manganese vanadium chloride (MnVCl6) (No. 43) | PBE | mean atomic volume 25.8 Å³/atom
silver yttrium fluoride (AgYF4) (No. 140) | r²SCAN | mean atomic volume 14.4 Å³/atom
LiBO2 (No. 36) | HSE06 | mean atomic volume 9.6 Å³/atom [measured: LiBO2 (P21/c): volume 9.26 Å³/atom (diffraction)]
lanthanum gold sulfide (LaAuS2) (No. 14) | r²SCAN | mean atomic volume 23.2 Å³/atom
cesium strontium fluoride (Cs5Sr2F9) (No. 12) | r²SCAN | mean atomic volume 24.4 Å³/atom
lead tin bromide (PbSn2Br6) (No. 148) | r2SCAN+rVV10 | mean atomic volume 35.5 Å³/atom
potassium indium fluoride (KIn2F7) (No. 65) | r²SCAN | mean atomic volume 13.6 Å³/atom [measured: KIn2F7 (P21/m): volume 14.44 Å³/atom (diffraction)]
hexagonal CrH (P63/mmc) | PBE | mean atomic volume 6.7 Å³/atom
platinum rhodium telluride (Pt2RhTe4) (No. 164) | r2SCAN+rVV10 | mean atomic volume 22.4 Å³/atom
cesium cobalt chloride (Cs3CoCl5) (No. 140) | PBE | mean atomic volume 36.4 Å³/atom [measured: volume 32.97 Å³/atom (diffraction)]
Eu2Si2O7 (No. 12) | r²SCAN | mean atomic volume 13.6 Å³/atom
lithium calcium arsenide (LiCaAs) (No. 62) | PBE | mean atomic volume 20.8 Å³/atom
magnesium niobium carbide (Mg2Nb2C) (No. 164) | r²SCAN | mean atomic volume 17.2 Å³/atom
NaBa2CuThSe5 (No. 8) | r2SCAN+rVV10 | mean atomic volume 28.3 Å³/atom
calcium rhenium oxide (CaReO3) (No. 62) | PBEsol | mean atomic volume 11.4 Å³/atom
HgAl2O4 (Pnnm) | r²SCAN | mean atomic volume 10.9 Å³/atom
LiMgMnH6 (I-4m2) | r²SCAN | mean atomic volume 7.8 Å³/atom
LiSn2P2 (P-3m1) | r²SCAN | mean atomic volume 23.0 Å³/atom
rubidium yttrium sulfide (RbYS4) (No. 125) | r2SCAN+rVV10 | mean atomic volume 23.9 Å³/atom
CuZn2Mn3O8 (P-1) | r²SCAN | mean atomic volume 10.4 Å³/atom
sodium lithium tantalum oxide (NaLi2TaO4) (No. 31) | r²SCAN | mean atomic volume 12.4 Å³/atom
radium lanthanum bismuth oxide (Ra2LaBiO6) (No. 146) | r2SCANh | mean atomic volume 18.6 Å³/atom
LaIr4Pb (F-43m) | r²SCAN | mean atomic volume 18.7 Å³/atom
La2FeAs4 (Fmm2) | r²SCAN | mean atomic volume 23.9 Å³/atom
cesium rubidium chloride (CsRbCl2) (No. 166) | PBE | mean atomic volume 40.8 Å³/atom
rubidium potassium molybdenum fluoride (RbKMo2F6) (No. 97) | r2SCAN+U | mean atomic volume 18.7 Å³/atom
lithium nickel gallium germanide (Li4Ni3GaGe2) (No. 160) | r²SCAN | mean atomic volume 12.0 Å³/atom
K2SeBr6 (No. 225) | r2SCAN+rVV10 | mean atomic volume 30.9 Å³/atom [measured: volume 30.91 Å³/atom (diffraction)]
barium indium phosphide (Ba3In2P4) (No. 15) | r²SCAN | mean atomic volume 30.4 Å³/atom
TlAc2CuSe4 (I-42d) | r2SCAN+rVV10 | mean atomic volume 28.1 Å³/atom
LN-type ZnTiO3 | r2SCANh | mean atomic volume 10.2 Å³/atom
lanthanum yttrium gallium oxide (LaY2GaO6) (No. 9) | r²SCAN | mean atomic volume 14.1 Å³/atom